Calculated properties

Compound & Space group & Functional & Result & lab value \\
\hline
RbSiAsS4 & P21/m & hybrid DFT (HSE06) & calculated smallest direct band-gap energy E_g,dir 3.03 eV; calculated band gap in the presence of spin-orbit coupling 2.92 eV & - \\
AgCoSe2 & P21/m & hybrid DFT (HSE06) & calculated smallest direct band-gap energy E_g,dir 1.25 eV; calculated band gap in the presence of spin-orbit coupling 0.36 eV; calculated minimum vertical band gap in the presence of SOC 1.22 eV & - \\
Cl6 Cs1 K1 & #10 & hybrid DFT (HSE06) & calculated smallest direct band-gap energy E_g,dir 3.73 eV; calculated band gap in the presence of spin-orbit coupling 3.64 eV & - \\
scheelite-type yttrium orthovanadate & #88 & hybrid DFT (HSE06) & calculated smallest direct band-gap energy E_g,dir 4.40 eV; calculated band gap in the presence of spin-orbit coupling 4.40 eV & YVO4 (I41/amd): optical gap = 4.0 eV (absorption edge, approximate), band gap = 3.8 eV \\
C8H4Cu2IN5 & #15 & hybrid DFT (HSE06) & calculated smallest direct band-gap energy E_g,dir 2.58 eV; calculated band gap in the presence of spin-orbit coupling 2.52 eV; calculated minimum vertical band gap in the presence of SOC 2.52 eV & - \\
FeV(PO4)2 & P1 & hybrid DFT (HSE06) & calculated smallest direct band-gap energy E_g,dir 2.14 eV & - \\
Ac2NTeF & I-4m2 & hybrid DFT (HSE06) & calculated smallest direct band-gap energy E_g,dir 2.76 eV; calculated band gap in the presence of spin-orbit coupling 2.37 eV; calculated minimum vertical band gap in the presence of SOC 2.41 eV & - \\
C17H18BrO2P & #2 & r2SCAN+rVV10 & calculated smallest direct band-gap energy E_g,dir 3.94 eV & - \\
lead sesquioxide & #14 & GW (G0W0 from r2SCAN) & calculated smallest direct band-gap energy E_g,dir 2.31 eV; renormalisation factor Z at the valence-band maximum 0.75; renormalisation factor Z at the conduction-band minimum 0.77; calculated band gap in the presence of spin-orbit coupling 2.19 eV; calculated minimum vertical band gap in the presence of SOC 2.29 eV & - \\
Ce1 K3 Se6 U2 & #12 & hybrid DFT (HSE06) & calculated smallest direct band-gap energy E_g,dir 1.02 eV & - \\
Br17 Nb6 Rb3 S1 & #15 & hybrid DFT (HSE06) & calculated smallest direct band-gap energy E_g,dir 0.85 eV; calculated band gap in the presence of spin-orbit coupling 0.82 eV & - \\
As1 Ba4 Br1 S2 & #10 & r2SCAN+rVV10 & calculated smallest direct band-gap energy E_g,dir 0.54 eV & - \\
barium titanium selenide & #9 & hybrid DFT (HSE06) & calculated smallest direct band-gap energy E_g,dir 0.60 eV; calculated band gap in the presence of spin-orbit coupling 0.61 eV; calculated minimum vertical band gap in the presence of SOC 0.61 eV & BaTiSe3 (P31c): band gap = 0.2 eV (lowest absorption edge in polarised infrared transmission) \\
Ba1 Cl6 Li1 Sc1 & #163 & hybrid DFT (HSE06) & calculated smallest direct band-gap energy E_g,dir 5.76 eV; calculated band gap in the presence of spin-orbit coupling 5.71 eV & - \\
Li5 O5 Os1 & #12 & hybrid DFT (HSE06) & calculated smallest direct band-gap energy E_g,dir 2.73 eV & - \\
Li8NbO6 & P-1 & hybrid DFT (HSE06) & calculated smallest direct band-gap energy E_g,dir 2.03 eV & - \\
Eu2 F2 S1 & #164 & hybrid DFT (HSE06) & calculated smallest direct band-gap energy E_g,dir 2.30 eV & - \\
C14H20Se4 & #14 & hybrid DFT (HSE06) & calculated smallest direct band-gap energy E_g,dir 4.13 eV; calculated band gap in the presence of spin-orbit coupling 4.11 eV & - \\
slawsonite (strontium aluminosilicate) & - & hybrid DFT (HSE06) & calculated smallest direct band-gap energy E_g,dir 6.70 eV; calculated band gap in the presence of spin-orbit coupling 6.70 eV & - \\
K1 La2 O5 Pt1 & #127 & hybrid DFT (HSE06) & calculated smallest direct band-gap energy E_g,dir 1.31 eV & - \\
Cs2 Np1 O2 S2 & #12 & hybrid DFT (HSE06) & calculated smallest direct band-gap energy E_g,dir 2.16 eV & - \\
S2 Se2 Tl2 U1 & #71 & r2SCAN+rVV10 & calculated smallest direct band-gap energy E_g,dir 0.58 eV; calculated band gap in the presence of spin-orbit coupling 0.05 eV & - \\
Ni1 O9 Sr3 Tc2 & #164 & hybrid DFT (HSE06) & calculated smallest direct band-gap energy E_g,dir 1.16 eV & - \\
Cu2GaCl6 & P-1 & r2SCAN+rVV10 & calculated smallest direct band-gap energy E_g,dir 0.57 eV & - \\
La1 S6 Sc1 Y2 & #146 & hybrid DFT (HSE06) & calculated smallest direct band-gap energy E_g,dir 3.46 eV; calculated band gap in the presence of spin-orbit coupling 3.27 eV & - \\
Cl6 Cr1 Cs1 Sc1 & #5 & hybrid DFT (HSE06) & calculated smallest direct band-gap energy E_g,dir 3.31 eV & - \\
Cl2 Hg3 O2 & #14 & hybrid DFT (HSE06) & calculated smallest direct band-gap energy E_g,dir 1.34 eV; calculated band gap in the presence of spin-orbit coupling 1.28 eV; calculated minimum vertical band gap in the presence of SOC 1.28 eV & - \\
C16H22Br6F2N2Sn & #2 & r2SCAN+rVV10 & calculated smallest direct band-gap energy E_g,dir 2.48 eV; calculated band gap in the presence of spin-orbit coupling 2.47 eV & optical gap = 2.58 eV \\
Cu3 Ga1 O14 V4 & #1 & hybrid DFT (HSE06) & calculated smallest direct band-gap energy E_g,dir 0.45 eV & - \\
P-phase sodium niobate & #57 & hybrid DFT (HSE06) & calculated smallest direct band-gap energy E_g,dir 3.87 eV; calculated band gap in the presence of spin-orbit coupling 3.85 eV & smallest direct gap = 4.45 eV (295 K, spectroscopic ellipsometry), band gap = 3.4 eV (approximate typical value) \\
C8H16CuIN4S2 & #15 & hybrid DFT (HSE06) & calculated smallest direct band-gap energy E_g,dir 4.39 eV; calculated band gap in the presence of spin-orbit coupling 4.34 eV; calculated minimum vertical band gap in the presence of SOC 4.34 eV & - \\
Fe3 O10 Sr4 & #2 & hybrid DFT (HSE06) & calculated smallest direct band-gap energy E_g,dir 0.90 eV & - \\